{"formula": "AuSnSb", "sg": "F-43m", "case": "neutral Au interstitial, 24-atom cell, from the pure elements", "xc": "PET-MAD-S 1.6 (machine-learned potential)", "defect formation energy [eV]": 1.07}
{"formula": "(100)-oriented tetragonal Y₂PdGe₂ surface", "sg": "P4/mbm", "case": "13.5-Å-thick slab", "xc": "PET-MAD-S 1.6 (machine-learned potential)", "surface formation energy [J/m2]": 1.33}
{"formula": "(010)-oriented monoclinic Rb₄NiO₄ surface", "sg": "C2/m", "case": "12.7-Å-thick slab", "xc": "r²SCAN", "ionization potential [eV]": 3.28}
{"formula": "TiNb4C4", "sg": "I4/m", "xc": "PBEsol", "average volume per atom [Å3/atom]": 12.0}
{"formula": "rhombohedral RbSr₂O₆I", "sg": "R-3", "case": "tellurium-on-iodine substitution (TeI), on 1 of 4 sublattice sites", "xc": "HSE06", "ΔE_sub [eV]": -0.83}
{"formula": "Ni", "sg": "Fm-3m", "case": "Sn substituting for Ni, 1 in 27", "xc": "HSE06", "remark": "doubtful: the cells may be in different spin or electronic states, so their differences needn't come from the stated change", "average DOS within approximately ±0.4 eV of the Fermi level [states/eV per atom]": 0.318, "spin polarization near the Fermi level [%]": -20.14, "cell spin magnetic moment [μB]": 22.61, "largest local spin magnetic moment μ_spin [μB]": 1.093}
{"formula": "monoclinic Cr₅Te₆Se₂", "sg": "C2/m", "case": "neutral selenium vacancy (VSe), pure-element reservoirs, 26-atom supercell", "xc": "r²SCAN", "defect formation energy [eV]": 2.20}
{"formula": "tetragonal Ca₂Ir₄Ga₃Sn", "sg": "P-4m2", "case": "neutral antisite calcium on the gallium sublattice (CaGa) (4-fold site), 30-atom supercell", "xc": "TASK", "average DOS within approximately ±0.4 eV of the Fermi level [states/eV per atom]": 0.340}
{"formula": "tetragonal YbHBr", "sg": "P4/nmm", "experiment": "a = 3.911 Å (powder, Guinier X-ray diffraction)", "xc": "HSE06", "a-axis lattice constant [Å]": 3.846, "cell parameter along the c axis [Å]": 8.731, "mass per unit volume [g/cm3]": 6.529, "average nearest-neighbour interatomic distance [Å]": 2.564, "average nearest-neighbor distance around Br (CN = 13) [Å]": 3.438}
{"formula": "tetragonal iron indium selenide (FeIn₂Se₄)", "sg": "I-42m", "case": "silver-on-iron substitution (AgFe), on 1 of 5 sublattice sites", "xc": "r²SCAN", "average DOS within approximately ±0.4 eV of the Fermi level [states/eV per atom]": 0.176, "spin polarization near the Fermi level [%]": -75.64, "cell spin magnetic moment [μB]": 17, "largest local spin magnetic moment μ_spin [μB]": 3.532}
{"formula": "(11-20)-oriented trigonal CdZn₂S₂Te surface", "sg": "P3m1", "case": "4.1-Å-thick slab", "xc": "PBEsol", "surface formation energy [J/m2]": 0.28}
{"formula": "trigonal V₂CoNi₂Si₄", "sg": "P3m1", "case": "neutral silicon vacancy (Vac_Si) (next to 1 Co, 3 Ni and 6 Si), 36-atom supercell", "xc": "PBEsol", "average DOS within approximately ±0.4 eV of the Fermi level [states/eV per atom]": 0.782, "spin polarization near the Fermi level [%]": 7.47, "cell spin magnetic moment [μB]": 4.978, "largest local spin magnetic moment μ_spin [μB]": 1.055}
{"formula": "Ta2Ni3", "sg": "P4/nmm", "case": "(100) surface, 7.8 Å film", "xc": "HSE06", "remark": "doubtful: it includes the strain energy of another functional's geometry", "surface formation energy [J/m2]": 3.16}
{"formula": "Cu9ZnGa2", "sg": "P4/mmm", "case": "neutral Zn vacancy, 48-atom cell", "xc": "r²SCAN", "average outward relaxation of the first-neighbor shell around the defect [Å]": -0.043, "largest displacement of a host atom [Å]": 0.045}
{"formula": "(010)-oriented monoclinic Ga₂NP surface", "sg": "Cm", "case": "7.0-Å-thick slab", "xc": "HSE06", "theoretical VBM–CBM gap [eV]": 1.57}
{"formula": "(100)-oriented tetragonal LaPd₂Ga₂ surface", "sg": "P4/nmm", "case": "4.4-Å-thick slab", "xc": "r²SCAN", "average nearest-neighbour interatomic distance [Å]": 2.605, "extent of the slab's atomic coordinates along the surface normal [Å]": 2.688, "minimum nearest-neighbour distance [Å]": 2.519}